Computed values

Hf2Ni2Sn (P-3m1)
functional: r2SCAN
magnetization M: 0.00 μB per atom

RbBiMgMnO<sub>6</sub> (P312)
functional: r2SCAN+rVV10
E<sub>form</sub>: -1.86 eV per atom

Ca<sub>4</sub>In<sub>2</sub>N (I4<sub>1</sub>/amd)
functional: PBE
density: 3.79 g/cc
E<sub>hull</sub> (compound itself excluded from the hull): -29 meV/atom
energy of cohesion: 3.16 eV per atom
total density of states (TDOS) at E<sub>F</sub>: 0.32 per eV per atom
measured: Ca4In2N (tetragonal): density = 3.82 g/cm³ (X-ray density from lattice parameters)

Ca<sub>3</sub>LaBi<sub>3</sub> (R3c)
functional: PBE
computed energy band gap: 0.15 eV

Ni2Ga2Sn (P3m1)
functional: PBE
E<sub>form</sub>: -0.29 eV per atom

NaReN2 (R-3m)
functional: r2SCAN
modulus of elasticity in shear: 99.4 GPa
Young's modulus of elasticity: 248 GPa

CsMnBr<sub>3</sub> (P6<sub>3</sub>/mmc)
functional: r2SCAN+rVV10
magnetization M: 0.00 μB per atom

FeCr<sub>2</sub>Se<sub>4</sub> (C2/m)
functional: r2SCAN
density: 5.76 g/cc
measured: density = 5.71 g/cm³ (monoclinic, NiAs-related, X-ray)

Hg (Pm-3m)
functional: r2SCAN
E<sub>form</sub>: 0.00 eV per atom

Sr2CoO3Cl (P4/nmm)
functional: r2SCAN
computed direct gap E<sub>g</sub>^dir: 0.77 eV

Sb<sub>2</sub>Te (Cmcm)
functional: r2SCAN+D4
magnetization M: 0.00 μB per atom

MoSI (F-43m)
functional: rev-vdW-DF2
density: 6.09 g/cc
E<sub>hull</sub> (compound itself excluded from the hull): -10 meV/atom

Rb<sub>2</sub>Ni<sub>3</sub>Se<sub>4</sub> (Fddd)
functional: HSE06
average volume per atom: 25.6 Å^3/atom

GdNiSn (Pnma)
functional: r2SCAN
density: 8.98 g/cc
E<sub>hull</sub> (compound itself excluded from the hull): -40 meV/atom
energy of cohesion: 4.63 eV per atom
total density of states (TDOS) at E<sub>F</sub>: 0.57 per eV per atom

ZrIBr (R3m)
functional: r2SCAN+D4
E<sub>form</sub>: -1.24 eV per atom

K<sub>2</sub>AuBi (Cmcm)
functional: r2SCAN
magnetization M: 0.00 μB per atom

BaAg<sub>2</sub>TiSe<sub>4</sub> (Cc)
functional: r2SCAN
average volume per atom: 29.6 Å^3/atom

Ca<sub>6</sub>OsGa<sub>2</sub> (Immm)
functional: r2SCAN
average volume per atom: 28.9 Å^3/atom

Ca<sub>3</sub>Mg (Pm-3m)
functional: r2SCAN
density: 1.63 g/cc
E<sub>hull</sub> (compound itself excluded from the hull): 42 meV/atom
energy of cohesion: 2.00 eV per atom
total density of states (TDOS) at E<sub>F</sub>: 1.10 per eV per atom

LuCoSn (Pnma)
functional: r2SCAN
density: 9.84 g/cc
E<sub>hull</sub> (compound itself excluded from the hull): 5 meV/atom
energy of cohesion: 4.55 eV per atom
total density of states (TDOS) at E<sub>F</sub>: 0.57 per eV per atom

AuCrS2 (R-3m)
functional: r2SCAN+rVV10
average volume per atom: 18.9 Å^3/atom
measured: AuCrS2 (R3m): volume = 18.78 Å³/atom (diffraction)

Hf<sub>9</sub>Re<sub>3</sub>PtSi (P6<sub>3</sub>/mmc)
functional: r2SCAN
E<sub>form</sub>: -0.52 eV per atom

Li<sub>8</sub>Fe<sub>3</sub>N<sub>6</sub> (Cc)
functional: r2SCAN
average volume per atom: 9.7 Å^3/atom

ThCoP (P6<sub>3</sub>/mmc)
functional: r2SCAN
E<sub>form</sub>: -1.11 eV per atom

BiMgO<sub>2</sub>Br (P4mm)
functional: HSE06
computed direct gap E<sub>g</sub>^dir: 4.33 eV

Na3BiOsVO8 (P1)
functional: a learned potential, on a structure that the potential relaxed and DFT didn't
MLIP-relaxed volume (no DFT relaxation): 13.74 Å^3/atom
formation energy from a machine-learning potential on its own relaxed structure without DFT relaxation: -1.713 eV per atom
energy relative to competing phases from a machine-learning potential, on a geometry optimized with the potential but not with DFT: 81 meV/atom

Y<sub>2</sub>AlCrO<sub>6</sub> (P2<sub>1</sub>/c)
functional: r2SCAN+U
remark: the magnetic order is undecided
magnetization M: 0.30 μB per atom

Rb<sub>2</sub>PoCl<sub>6</sub> (P4<sub>2</sub>/m)
functional: r2SCAN+rVV10
computed energy band gap: 4.01 eV

Lu4Ni (Pbcm)
functional: PBE
magnetization M: 0.00 μB per atom

HfMnGe (P-62m)
functional: r2SCAN
E<sub>form</sub>: -0.63 eV per atom

cubic LaAlO3 (Pm-3m)
functional: PBE
average volume per atom: 11.1 Å^3/atom
measured: volume = 11.11 Å³/atom (diffraction)

CoO (P6<sub>3</sub>mc)
functional: r2SCAN+U
maximum on-site magnetic moment: 2.45 Bohr magnetons
magnetic polarization J: 0.00 T
energy of the lowest non-ferromagnetic order relative to the ferromagnetic state: -74 meV per magnetic atom
measured: CoO (Fm-3m): ordered moment = 3.98 μB (for Co)